{"formula": "MgHf2Ni4Al", "sg": "P-3m1", "case": "-0.5% biaxial strain in the (10-10) plane", "xc": "MACE-MPA-0 (machine-learned potential)", "volume [Å³/atom]": 14.8}
{"formula": "C12H4F4Cl2Se2", "sg": "P-1", "xc": "DFT (LDA)", "remark": "doubtful", "electron effective mass [m_e]": 3.95}
{"formula": "wurtzite GaAs", "experiment": "GaAs (zinc blende, F-43m): electron mass 0.067 m_e (literature value)", "xc": "v2-sregTM", "electron effective mass [m_e]": 0.05}
{"formula": "Mg₂CdZn₂Se₅", "sg": "I4̄m2", "xc": "DFT (r2SCAN)", "electron effective mass [m_e]": 0.16}
{"formula": "C38-type MnAlGe", "case": "-2.25% equibiaxial strain in (001), other strain components zero", "experiment": "unstrained MnAlGe (Cu2Sb type, P4/nmm): ordered moment 1.7 μB (for Mn, M(I) site)", "xc": "DFT (PBEsol)", "density of states within about 0.2 eV of the Fermi level [states/eV per atom]": 0.531, "spin polarisation near the Fermi level [%]": -40.00, "largest spin moment on one atom [μB]": 1.814, "energy relative to the unstrained cell [meV/atom]": 15.17, "mean in-plane stress, positive in tension [GPa]": -7.969}
{"formula": "Mg2TeCl2", "sg": "P-3m1", "xc": "rev-vdW-DF2", "elastic Debye temperature [K]": 253.8}
{"formula": "Ta₂RuGe₂", "sg": "P4/mbm", "case": "at the lattice parameters of Hf₂RuGe₂", "xc": "LDA (VWN)", "density of states within about 0.2 eV of the Fermi level [states/eV per atom]": 0.411}
{"formula": "MoFe4Au", "sg": "F-43m", "case": "-1% biaxial strain in the (001) plane", "xc": "DFT (r2SCAN)", "remark": "doubtful", "volume [Å³/atom]": 13.0}
{"formula": "Pb₄MgSe₃Te₂", "sg": "R3̄m", "xc": "r²SCAN+rVV10", "volume [Å³/atom]": 29.2}
{"formula": "Mn2CoNi4", "sg": "Imm2", "xc": "DFT (PBEsol)", "remark": "doubtful", "volume [Å³/atom]": 10.5}
{"formula": "HfSiCSn", "sg": "Pmm2", "xc": "DFT (r2SCAN)", "density [g/cm³]": 7.438, "mean distance to the nearest neighbour [Å]": 2.287, "lattice constant a [Å]": 3.161, "lattice constant b [Å]": 3.305, "lattice constant c [Å]": 14.42, "mean distance from the Hf site to its 8 nearest neighbours [Å]": 3.025}
{"formula": "HfZr₂NbS₈", "sg": "C222", "xc": "MACE-MPA-0 (machine-learned potential)", "remark": "without LO-TO splitting", "highest zone-center phonon [cm-1]": 363}